Calculated properties

Within GW (G₀W₀@r2SCAN), AlBNP [Pmc21] (+3% biaxial strain in the (100) plane, other dimensions held) is found to have a theoretical minimum vertical band gap of 2.020 eV.
Within HISS, MgCd2S3 [P3m1] (-3% biaxial strain in the (0001) plane, other dimensions held) is found to have a theoretical minimum vertical band gap of 3.048 eV.
Within r²SCAN, SrCa2SiCl2 [Immm] (remark: doubtful: the gap is so narrow that the bands may be crossed or inverted) is found to have a theoretical minimum vertical band gap of 0.206 eV.
Within GGA-PBEsol, SnSi2Ge2 [Cm] is found to have a theoretical minimum vertical band gap of 0.414 eV.
Within HSE, Rb2PdF3Cl [Amm2] is found to have a theoretical minimum vertical band gap of 3.799 eV.
beta-tellurium trioxide (+0.8% uniaxial strain along [0001]) was studied in evGW@r2SCAN, where its theoretical minimum vertical band gap equals 3.971 eV.
Within HSE06+D3(BJ), ZrSSe [P3m1] (+3% biaxial strain in the (0001) plane) is found to have a theoretical minimum vertical band gap of 1.915 eV.
Within HISS+SOC, Cd5ZnSeS3Te2 [Cm] (-3% biaxial strain in the (010) plane, other dimensions held) is found to have a theoretical minimum vertical band gap of 1.821 eV, an E_strain of 20.75 meV/atom and an average in-plane stress (tensile positive) of -4.245 GPa.
CuInSnS4 [I-4] was studied in HSE, where its theoretical minimum vertical band gap equals 1.862 eV. As measured, CuInSnS4 (I-4) has a band gap of 1.4 eV (nanostructure, UV-vis absorption).
SnCl3 [R-3] was studied in HSE06+D3, where its theoretical minimum vertical band gap equals 3.991 eV.
Within optB86b-vdW, Ga6AlAsSb6 [Imm2] (+1% uniaxial strain along [100]) (remark: doubtful: the gap is so narrow that the bands may be crossed or inverted) is found to have a theoretical minimum vertical band gap of 0.070 eV.
Within r²SCAN, TiGeO4 [P-42_1m] is found to have a theoretical minimum vertical band gap of 1.967 eV.
Within r²SCAN, Sr4SSe3 [Cmmm] (on the lattice of Ba4SSe3) is found to have a theoretical minimum vertical band gap of 2.946 eV.
Within DSH, MgZn2Se3 [Cmc2_1] is found to have a theoretical minimum vertical band gap of 3.514 eV.
Within GGA-PBEsol, Bi2ScO4F [C2/m] is found to have a theoretical minimum vertical band gap of 2.659 eV.
CuAl4InO8 [R3m] was studied in HSEsol, where its theoretical minimum vertical band gap equals 2.229 eV, its modulus of rigidity (Hill average) equals 93.53 GPa, its VRH-averaged elastic modulus E equals 242.6 GPa, its second-order elastic constant C11 equals 317.9 GPa, its second-order elastic constant C12 equals 126.6 GPa and its second-order elastic constant C13 equals 124.8 GPa.